compound	space group	system	functional	remark	result	observed
Ac4N2Se3	C2/m	keeping the Ac4N2S3 lattice	DFT-HSE06	-	calculated E_g (direct) 2.192 eV	-
Rb3KI4	Cmmm	-3% biaxial strain in the (001) plane	DFT-PBEsol	-	calculated E_g (direct) 3.806 eV	-
Ga4AlPAs4	R3m	under biaxial strain of -2.25% in the (0001) plane	DFT-HSE06	-	calculated E_g (direct) 1.758 eV; E(ε) − E(0) 13.12 meV/atom; average in-plane stress (σ_xx + σ_yy)/2 (tensile > 0) -4.314 GPa	-
PbS2	Pa-3	-	sX-LDA	-	calculated E_g (direct) 1.456 eV	-
inverse perovskite Sr3SnO	-	-	HSEsol	doubtful: the gap is so narrow that the bands may be crossed or inverted	calculated E_g (direct) 0.126 eV	-
Zn2Ge2P2SbAs	P1	-	DFT-PBEsol	-	calculated E_g (direct) 0.440 eV	-
B3N2P	I-4m2	+0.75% biaxial strain in the (110) plane	DFT-r2SCAN	-	calculated E_g (direct) 1.971 eV	-
NaBiSeTe	R3m	-	HSEsol	-	calculated E_g (direct) 1.978 eV	-
ZnCdSn2P2As2	C2	+3% strain along [001], no Poisson relaxation	DFT-r2SCAN	-	calculated E_g (direct) 0.343 eV	-
Rb2SrMgBi2	P-4m2	keeping the Cs2SrMgBi2 lattice	DFT-r2SCAN	-	calculated E_g (direct) 0.751 eV	-
Ga2SeTe2	Imm2	under 4 GPa	DFT-HSE06	-	calculated E_g (direct) 1.806 eV	Ga2SeTe2 (defect zincblende with ordered vacancy planes, F-43m) at ambient pressure: band gap = 1.22 eV (optical transmission and reflectance)
Lu2Hf2O7	C2/m	keeping the La2Hf2O7 lattice	DFT-HSE06	-	calculated E_g (direct) 5.468 eV	-
MgBeHg2S4	I-42m	-	DFT-HSE06	-	calculated E_g (direct) 2.093 eV	-
LaGaSe2	Pm	-	DFT-HSE06	-	calculated E_g (direct) 1.578 eV; directionally averaged hole effective mass (harmonic mean) 0.318 m_0	-
LiLu2NbO6	R3	-	DD-r2SCANH	-	calculated E_g (direct) 6.568 eV	-
NaZn2GaO4	I-42m	under biaxial strain of +2% in the (110) plane	mTASK	-	calculated E_g (direct) 3.346 eV	-
CuHg2BS4	I-4	[100] axis strained uniaxially by +1.5%	vdW-DF3-opt1	doubtful: the gap is so narrow that the bands may be crossed or inverted	calculated E_g (direct) 0.084 eV	-
GaIn4P2As3	Imm2	-	HISS	-	calculated E_g (direct) 1.274 eV	-
Na2SrS2	P-3m1	-	DD-r2SCANH	-	calculated E_g (direct) 4.976 eV	-
ScYAl2N4	P2/m	keeping the ScInAl2N4 lattice	SCAN	-	calculated E_g (direct) 0.969 eV	-
Mg2CdZnO4	P3m1	-	DFT-HSE06	-	calculated E_g (direct) 2.449 eV	-
PbZn3Se2Te2	Amm2	-	evGW0@r2SCAN	-	calculated E_g (direct) 2.091 eV	-
In6P4AsSb	P3m1	-	HISS	-	calculated E_g (direct) 0.458 eV; directionally averaged hole effective mass (harmonic mean) 0.198 m_0	-
Ba3Lu2Se6	I4/mmm	-	r2SCAN-L	-	calculated E_g (direct) 1.453 eV	-